Computed values

* Pd6CuAg in P4/mmm: r²SCAN cell volume per atom 14.8 Å^3/atom
* La7Os4C9 in C2/m: r²SCAN cell volume per atom 18.3 Å^3/atom
* C5H11NNiO7S in P21: r²SCAN+rVV10 cell volume per atom 8.9 Å^3/atom; vs measured: volume = 9.33 Å³/atom (293 K, diffraction)
* GdY2N3 in P-3m1: r²SCAN cell volume per atom 14.9 Å^3/atom
* La2NiPt4Si3 in P-4m2: r²SCAN cell volume per atom 18.1 Å^3/atom
* Sr3GaAlSi2 in Imm2: r²SCAN cell volume per atom 27.4 Å^3/atom
* Zr5CrSb2 in I4/mcm: r²SCAN cell volume per atom 21.6 Å^3/atom
* Mg3Ag4Zn4 in I4/mmm: r²SCAN cell volume per atom 16.5 Å^3/atom
* Nb3B4 in Immm: r²SCAN cell volume per atom 10.5 Å^3/atom; vs measured: volume = 10.97 Å³/atom (diffraction)
* Y5Ge3S in P63/mcm: r²SCAN cell volume per atom 23.5 Å^3/atom
* Ba6Au5 in Immm: r²SCAN cell volume per atom 34.6 Å^3/atom
* RbEu2Cl6 in P-31m: r²SCAN+rVV10 cell volume per atom 33.9 Å^3/atom
* Zr3NiIr2Zn3 in P-62m: r²SCAN cell volume per atom 16.5 Å^3/atom
* NaAgTiBr6 in P312: r²SCAN+rVV10 cell volume per atom 28.2 Å^3/atom
* Zr2Ta2C3 in C2/m: r²SCAN cell volume per atom 13.7 Å^3/atom
* Ba3CeInS6 in R-3c: r²SCAN+rVV10 cell volume per atom 27.1 Å^3/atom